compound  space group  system  measured  functional  remark  result
Cs5Cd2As3  I4/mmm  -  -  r2SCAN  -  volume per atom 36.5 Å³/atom
tetragonal BaCuSe4Sn  I4mm  -  -  SevenNet-l3i5 (machine-learned potential)  without LO-TO splitting  highest phonon wavenumber at q = 0 (without LO–TO splitting) 222 1/cm
tetragonal I6K2PbSn  P4/mmm  -  -  PBEsol+D3(BJ)  doubtful: it includes the strain energy of another functional's geometry  heat of formation -1.24 eV/atom
monoclinic Mo2N4NbTi  Cm  at 3 GPa  -  PBEsol  -  DOS within ~0.2 eV of EF 0.442 states/eV per atom
rhombohedral AlInO3  R3m  -  -  LDA  doubtful  hole effective mass (harmonic mean over directions) 1.441 mₑ
orthorhombic CO6Ti2  C222  -  -  PBE+U  doubtful  CBM effective mass 1.84 mₑ
fcc Ti  -  -  Ti (P63/mmc): shear modulus = 44.7 GPa (298 K, ultrasonic sound velocities); Ti (α (hcp), P63/mmc): Young's modulus = 107 GPa (298 K)  PBEsol  -  DOS within ~0.2 eV of EF 1.648 states/eV per atom; mean Fermi velocity ⟨vF⟩ 3.567 10⁵ m/s; G_VRH 37.25 GPa; Young's modulus (Voigt–Reuss–Hill average) 100.8 GPa; second-order elastic constant C11 140.1 GPa; second-order elastic constant C12 101.6 GPa
GeSiO4  P-6m2  -  -  PBEsol  doubtful  hole effective mass (harmonic mean over directions) 1.850 mₑ
orthorhombic InLiMn2O4  Pmm2  -  -  PBE  -  magnetic moment 1.24 μ_B/atom
gamma-Si3N4  Fd-3m  -  -  CHGNet 0.3.0 (machine-learned potential)  -  E − E(I-43d) 73.13 meV/atom
cubic HfO6PbSr2  Fm-3m  -  -  RPBE  -  hole effective mass (harmonic mean over directions) 1.286 mₑ
Mn2CoNiSb2  R3m  -0.8% biaxial strain in the (11-20) plane  -  PBE  -  volume per atom 16.6 Å³/atom
rhombohedral Sb  -  +1% biaxial strain parallel to (0001)  unstrained Sb (R-3m): volume = 30.21 Å³/atom (299 K, diffraction)  PBEsol  -  volume per atom 30.1 Å³/atom
cubic BaHfO6SnSr  F-43m  -  -  HSE06  -  theoretical Eg (direct) 5.857 eV
orthorhombic PbS2Sn  Pmn21  -  -  LDA  -  theoretical Eg (direct) 0.957 eV
CuIn2Al3O8  Cm  -  -  MACE-MPA-0 (machine-learned potential)  without LO-TO splitting  highest phonon wavenumber at q = 0 (without LO–TO splitting) 710 1/cm
Li4CoF7  F-43m  -  -  PBE  doubtful  magnetic moment 0.33 μ_B/atom
monoclinic F3La2Lu2N3  Pm  -1% biaxial strain parallel to (001)  -  HSEsol  -  theoretical Eg (direct) 3.019 eV
monoclinic Al6TiW  C2/m  under uniaxial strain of +1.5% in the [010] direction  -  r2SCAN  -  maximum first-shell bond length around titanium 2.834 Å; ⟨ε⊥⟩ -0.377 %
trigonal PdPtSe2  P-3m1  -  -  PBE  -  heat of formation -0.18 eV/atom
rhombohedral CdIn2O6Zn2  R3m  -1.6% biaxial strain parallel to (11-20)  -  PBE  -  hole effective mass (harmonic mean over directions) 1.153 mₑ
trigonal Ga4SSe2Te  P3m1  12% unlike-species pairs, P3m1 ordering  -  rev-vdW-DF2  doubtful: it includes the strain energy of another functional's geometry  energy per atom referenced to the P3m1-ordered phase with 25% unlike pairs -0.005 meV/atom
hexagonal LiTaY  P63/mmc  -  -  PET-OMat-S (machine-learned potential)  -  second-order elastic constant C44 15.75 GPa
Zn2PI  R3m  -  -  PET-MAD-S 1.6+D3(BJ) (machine-learned potential)  -  wavenumber of the lowest-lying optical phonon at the Brillouin zone centre (negative if imaginary) 53.09 1/cm
GeCo  Pm-3m  no spin  -  LDA  doubtful: it includes the strain energy of another functional's geometry  energy relative to the ferromagnetically initialized state 25.40 meV per Co atom
rhombohedral La2O6PbZr  R32  -  -  PBE  -  theoretical energy band gap 1.78 eV
B11 AgTi  -  -  -  PBEsol+SOC  -  theoretical energy band gap 0.00 eV
GaAl3N4  P3m1  -0.5% biaxial strain in the (0001) plane  -  PBE  -  energy difference ΔE with respect to the unstrained lattice 0.793 meV/atom; average of the two in-plane principal stresses (tension taken as positive) -2.208 GPa
2H-Se2W  P63/mmc  -1.6% biaxial strain parallel to (0001)  -  GFN1-xTB (tight binding)  -  energy difference ΔE with respect to the unstrained lattice 6.258 meV/atom; average of the two in-plane principal stresses (tension taken as positive) -3.409 GPa
Hf2TiSiO8  I-4m2  +2.4% shear strain between [110] and [001]  -  PET-OMAD-S (machine-learned potential)  -  energy difference ΔE with respect to the unstrained lattice 1.144 meV/atom; shearing stress (τ) 1.383 GPa
orthorhombic CoGeNiSi  Pmn21  -  -  revTPSS  -  DOS within ~0.2 eV of EF 0.318 states/eV per atom
trigonal InN3Sc2  P-3m1  (0001) plane strained biaxially by +2.4%, remaining dimensions unchanged  -  HSE03  -  theoretical Eg (direct) 3.182 eV